DFT results

| Formula | Space group | Case | Method | Remark | Result | expt. |
|---|---|---|---|---|---|---|
| HfNiGe2 | P4/nmm, No. 129 | - | PET-OMat-S (machine-learned potential) | - | lowest optical phonon at the zone centre (negative if imaginary) 84.87 cm⁻¹ | - |
| Bi2STeCl2 | P3m1, No. 156 | +2% [0001] uniaxial strain | LDA | - | energy relative to the unstrained cell 0.575 meV/atom; uniaxial stress, positive in tension 0.377 GPa | - |
| Bi4SeS3Te2 | Pm, No. 6 | - | SevenNet-l3i5+D3(BJ) (machine-learned potential) | - | volume 28.7 Å³/atom | - |
| Be2Si2As3P | C2, No. 5 | - | r2SCAN+D3(BJ) | doubtful: it includes the strain energy of another functional's geometry | energy of mixing from BeSiP2 and BeSiAs2 in the I-42d structure 3.657 meV/atom | - |
| HgBe4STe4 | R3m, No. 160 | - | PET-MAD-S 1.6 (machine-learned potential) | - | lowest optical phonon at the zone centre (negative if imaginary) 24.70 cm⁻¹ | - |
| Zr2PbGeS6Se2 | Cm | - | rVV10 | - | lowest optical phonon at the zone centre (negative if imaginary) 25.77 cm⁻¹ | - |
| Hf2PdIn | P4/mmm, No. 123 | - | HISS | without LO-TO splitting | top optical phonon 153 cm-1 | - |
| MgSnAsSb | R3m, No. 160 | - | r2SCAN | - | mean electron mass 0.06 m_e | - |
| potassium hexafluoroarsenate | R-3, No. 148 | +3% [0001] uniaxial strain | r2SCAN | - | volume 14.1 Å³/atom | unstrained KAsF6 (R-3): volume 14.17 Å³/atom (291 K, diffraction) |
| Pt3Cu | P4/mmm, No. 123 | - | HSE06 | doubtful: it includes the strain energy of another functional's geometry | energy of formation -0.08 eV/atom | - |
| CaLa2PtO | P4/mmm, No. 123 | - | optB88-vdW | - | density of states within about 0.2 eV of the Fermi level 0.757 states/eV per atom | - |
| RhNi2Zn3 | P4/mmm, No. 123 | - | LDA | - | density of states within about 0.2 eV of the Fermi level 0.358 states/eV per atom | - |
| Ti3NbCo4Ni2Al2 | Cm | - | SG4 | - | density of states within about 0.4 eV of the Fermi level 0.900 states/eV per atom | - |
| Mg2ZnSn3O6 | Fmm2, No. 42 | - | evGW0@r2SCAN | - | calculated band gap 3.13 eV | - |
| RbTaF3 | Pm-3m, No. 221 | (001) biaxial strain, ε = -0.75% | r2SCAN+SOC | - | volume 16.0 Å³/atom | - |
| HfNb3N4 | I4/mmm, No. 139 | - | r2SCAN+D3(BJ) | - | density of states within about 0.2 eV of the Fermi level 0.455 states/eV per atom | - |